DFT results

TiRu2Si in Fm-3m by HSE06 => theoretical energy band gap 0.76 eV [measured: band gap = 0.24 eV (polycrystal)]
CoFe$_5$ in #38 by PBEsol (remark: doubtful) => theoretical energy band gap 0.00 eV
Cl$_6$IP in #113, at 2 GPa by rev-vdW-DF2 => theoretical energy band gap 2.09 eV
CaMgMo$_2$N$_6$ in #1, +2% biaxial strain in the (010) plane, other dimensions held by vdW-DF => theoretical energy band gap 0.39 eV